Calculations on PtCuCo (No. 216) with PBEsol yield a density of 12.31 g/cm³, a mean distance to the nearest neighbour of 2.405 Å, a lattice constant a of 5.554 Å and a mean distance from the Co site to its 4 nearest neighbours of 2.405 Å.
Experimentally, CaNi2As2 (I4/mmm) has a = 4.053, c = 9.9 Å. With r2SCAN, we obtain for CaNi2As2 (I4/mmm) a density of 6.236 g/cm³, a mean distance to the nearest neighbour of 2.505 Å, a lattice constant a of 4.056 Å, a lattice constant c of 9.949 Å and a mean distance from the Ni site to its 4 nearest neighbours of 2.342 Å.